DFT results

formula, space group, system, functional, remark, result, experimental value
InZrN2, P4/mmm, -, r2SCAN, -, density of states within about 0.2 eV of the Fermi level 0.277 states/eV per atom; mean Fermi velocity 7.998 10⁵ m/s; shear modulus (Hill average) 84.32 GPa; Young's modulus (Hill average) 221.7 GPa; elastic constant C11 355.6 GPa; elastic constant C12 124.6 GPa, -
Cr3Au5, Cmmm, -, HISS, not the ground state, density of states within about 0.2 eV of the Fermi level 0.248 states/eV per atom; spin polarisation near the Fermi level -3.37 %; largest spin moment on one atom 4.194 μB, -
Rh7Ni2, P-31m, -, r2SCAN+rVV10, -, density of states within about 0.2 eV of the Fermi level 1.290 states/eV per atom; spin polarisation near the Fermi level 6.40 %; largest spin moment on one atom 0.914 μB, -
Ge3SiC, Cm, -, LDA, -, density of states within about 0.2 eV of the Fermi level 0.040 states/eV per atom, -
CoGeHf₂, P2₁/m, -, PBEsol, -, density of states within about 0.2 eV of the Fermi level 0.909 states/eV per atom, -
Ag₃AlS₄, I-42m, -, r2SCAN, -, density of states within about 0.2 eV of the Fermi level 0.743 states/eV per atom, -
In2AlNAs2, P-3m1, -, HSE12, -, density of states within about 0.2 eV of the Fermi level 0.230 states/eV per atom, -
BaNiP₂V, I-4m2, (001) plane strained biaxially by -1%, OFR2, -, density of states within about 0.2 eV of the Fermi level 0.400 states/eV per atom; spin polarisation near the Fermi level 57.91 %; largest spin moment on one atom 1.115 μB, -
CaGaIrSn, Cmc2₁, pressure: 1.5 GPa, HSE06, -, density of states within about 0.2 eV of the Fermi level 0.366 states/eV per atom, -
L10 CoNi, -, relaxed from Cmmm, MS1, -, density of states within about 0.2 eV of the Fermi level 0.674 states/eV per atom; mean Fermi velocity 4.578 10⁵ m/s; spin polarisation near the Fermi level -56.24 %; largest spin moment on one atom 1.907 μB; energy relative to the P4/mmm structure -2.07 meV/atom, "CoNi (alloy, Fm-3m): ordered moment 1.8 μB (for Co, neutron diffuse scattering)"
AgCrPd₂, P4/mmm, pressure: 16 GPa, r2SCAN, -, density of states within about 0.2 eV of the Fermi level 0.605 states/eV per atom; mean Fermi velocity 4.282 10⁵ m/s; spin polarisation near the Fermi level 61.06 %; largest spin moment on one atom 3.544 μB, -
PoY, Fm-3m, -, WC, -, density of states within about 0.2 eV of the Fermi level 0.645 states/eV per atom; mean Fermi velocity 7.135 10⁵ m/s, -